Calculated properties

Compound  Space group  System  Method  Remark  Theoretical band gap [eV]  expt.
gamma′-AlCo3  -  (111) face, 8.1 Å film  DFT-PBEsol  -  0.00  -
NbWO4  Cmmm  (100) surface, 13.9 Å film  DFT (LDA)  -  0.00  -
cubic barium chloride  Fm-3m, cubic  -  DFT (LDA)  -  5.31  -
rubidium hexabromotellurate  Fm-3m, cubic  -  HSE03  -  2.16  optical gap = 2.07 eV (powder, UV-visible absorption edge)
rock-salt BaTe  Fm-3m  (110) surface, 19.7 Å film  HSEsol  -  1.86  -
SnGeSi18  Cm  -  HSE06@PBE  -  0.78  -
scheelite-type yttrium orthovanadate  I41/a, tetragonal  -  DFT-PBE  -  2.69  YVO4 (I41/amd): optical gap = 4.0 eV (approximate absorption edge)
MnO4V  Pmn21, orthorhombic  (100) face, 5.7 Å film  DFT-PBE  -  0.38  -
SnGeSi2C4  Pm  -  AM05  -  0.90  -
GeSiO4  P-421m  -  HSE06@PBE  -  4.61  -
GaInSeTe  R3m, rhombohedral  free-standing 2D crystal, 2 layers  PBE+D3(BJ)  -  1.02  -
Bi2Sb2S3Te3  Cm  (010) surface, 6.2 Å film  hybrid DFT (HSE06)  doubtful: the cell's symmetry or starting geometry may have kept it from a lower structure  0.63  -
GeMg2N4Sn  Pc, monoclinic  -  HSE06@PBE  -  2.81  -
Pb4Se3Te  Pm-3m, cubic  -  DFT-PBEsol  -  0.00  -
ilmenite-type potassium metaantimonate  -  -  DFT-PBEsol  -  2.63  -
boron nitride  P-6m2, hexagonal  -  LDA (VWN)  -  4.17  optical gap = 6.04 eV (deep-UV cryogenic micro-photoluminescence of the exciton)